crystal	symmetry	system	functional	remark	result	measured
wurtzite BAs	-	-	PBE	-	lowest optical phonon frequency at Γ (imaginary shown as negative) 132.8 cm⁻¹; mean electronic dielectric constant ε∞ 9.682	-
Sn2HfGeSi2N8	Pm	-	LDA	doubtful	hole conductivity effective mass (directional harmonic mean) 1.344 m₀	-
VBO3	R-3c	on the lattice of AlBO3	PBEsol	-	calculated electronic band gap 0.0 eV	-
Mn6ZnGeC2	P4/mmm	strained +6.75% in shear between [100] and [001]	PET-OMat-S (machine-learned potential)	-	strain energy 8.681 meV per atom; stress in shear 3.694 GPa	-
FeO	R-3m	-	PBEsol	-	mass density 6.454 g cm⁻³; average nearest-neighbour interatomic distance 2.113 Å; a-axis length 2.799 Å; unit-cell parameter c 8.172 Å; average distance from the Fe site to its 6 nearest neighbors 2.113 Å	a = 4.31 Å (NaCl type, rhombohedrally distorted); FeO (Fm-3m): density = 5.99 g/cm³
Hf2Ta2NbC5	R-3m	(0001) biaxial strain, ε = +2%	PBE	-	D(E) averaged from about 0.2 eV below to about 0.2 eV above EF 0.254 states/eV per atom; strain energy 16.92 meV per atom; average in-plane stress (tensile positive) 11.39 GPa	-
L12 Fe3Pt	Pm-3m	-1.2% biaxial strain in the (001) plane	PBEsol	-	net spin moment 2.0 μB/atom	unstrained Fe3Pt (Cu3Au (L1_2) type, ordered, Pm-3m): saturation moment per atom = 2.2 μB (extrapolated to 0 K, magnetization)
ZnGaAlO4	Imma	(001) biaxial strain, ε = +0.5%	PET-OMAD-S (machine-learned potential)	-	mean atomic volume 10 Å3/atom	-
TaPtS3Se	-	sheet, +1% biaxial strain in its plane	PBE	-	electron work function 4.9 eV	-
MnFePtNi5	P4/mmm	(100) biaxial strain, ε = -1%	PET-OMat-S (machine-learned potential)	-	mean atomic volume 12 Å3/atom	-
SnYSbTe4	-	two-dimensional crystal	HSE03	doubtful	E_vac − E_CBM 5.3 eV	-
CsCl-type RuTi	-	-	PBEsol	-	mean atomic volume 14 Å3/atom	volume = 14.42 Å³/atom (diffraction)